Formula	Space group	System	Method	Remark	Result	experiment
Sn3Ge4Si	C2	-	r2SCAN+rVV10	-	formation energy 0.04 eV/atom	-
YHfZr4GeNbO16	P-42m	-	r2SCAN	-	modulus of rigidity 38 GPa; modulus of elasticity in tension 107 GPa	-
Sr4YN3	R-3m	-	r2SCAN	-	K0 39 GPa	-
ZnRh8Si3	Pm, no. 6	-	r2SCAN	-	K0 237 GPa	-
Zn2SiAs2Se	I-4m2, no. 119	-	r2SCAN	-	calculated bandgap energy 0.76 eV	-
V4TiLa4O15	C2/c, no. 15	(10-1) facet	r2SCAN	-	surface energy γ 1.04 J/m^2	-
Ga2PdTe4	I4/m, no. 87	temperature: 600, bands: hse06, carriers: electrons, doping: 19	r2SCAN's bands fitted to HSE06's (with spin-orbit coupling)	-	energy gap Eg of the band structure used, at the HSE06+SOC level 0.96 eV	-
Ga4ZnSe5	P-3m1, no. 164	-	r2SCAN with independent particles and HSE06's gap, where absorption reaches 1 per μm	0.30 eV above the gap	photon energy at α = 1 × 10⁴ cm⁻¹ 1.87 eV	-
GaAl3N4	P3m1	-	HSE06	-	calculated lowest direct bandgap 4.74 eV; calculated SOC-corrected band gap 4.73 eV	Al0.75Ga0.25N (alloy, wurtzite, P63mc): band gap 5.25 eV (film, 300 K, deep-UV photoluminescence)
pyrochlore Ti2Gd2O7	-	-	HSE06, on the structure from r2SCAN	-	high-frequency dielectric constant ε∞ 4.99	-
Be6SiO8	I-42m, no. 121	temperature: 300	r2SCAN	-	lattice thermal conductivity along the most conductive direction at 300 K (BTE, r2SCAN) 102.96 W/(m K); directionally averaged lattice thermal conductivity κl at 300 K for a monoisotopic composition (Peierls–Boltzmann equation, r2SCAN) 101.81 W/(m K); four-phonon scattering rate of heat-carrying phonons normalized to their total rate at 300 K (Boltzmann equation, r2SCAN functional) 2.0 %; thermal-conductivity-weighted median phonon mean free path at 300 K from r2SCAN BTE calculations 98.3 nm; lattice thermal conductivity along the a axis at 300 K from the Boltzmann transport equation with r2SCAN 102.96 W/(m K); κ_lat,b (300 K, BTE, r2SCAN) 102.96 W/(m K)	-
Ac2Si2O7	Pnma, no. 62	-	r2SCAN	-	magnetic moment per atom 0.00 μB per atom	-
rock-salt SrTe	-	-	G0W0 with the Bethe-Salpeter equation (from r2SCAN)	-	calculated binding energy of the exciton associated with the optical gap 0.22 eV	-
HgSe4	P3_121, no. 152	-	r2SCAN+rVV10	-	K0 23 GPa	-
AlMg2Ca2ON3	P3m1, no. 156	-	HSE06	-	formation energy -1.34 eV/atom	-
GeSiC2	P-4m2	-	r2SCAN	-	ρ 4.67 g cm⁻³; energy relative to competing phases 191 meV/atom; cohesive energy (E_coh) 5.90 eV/atom	-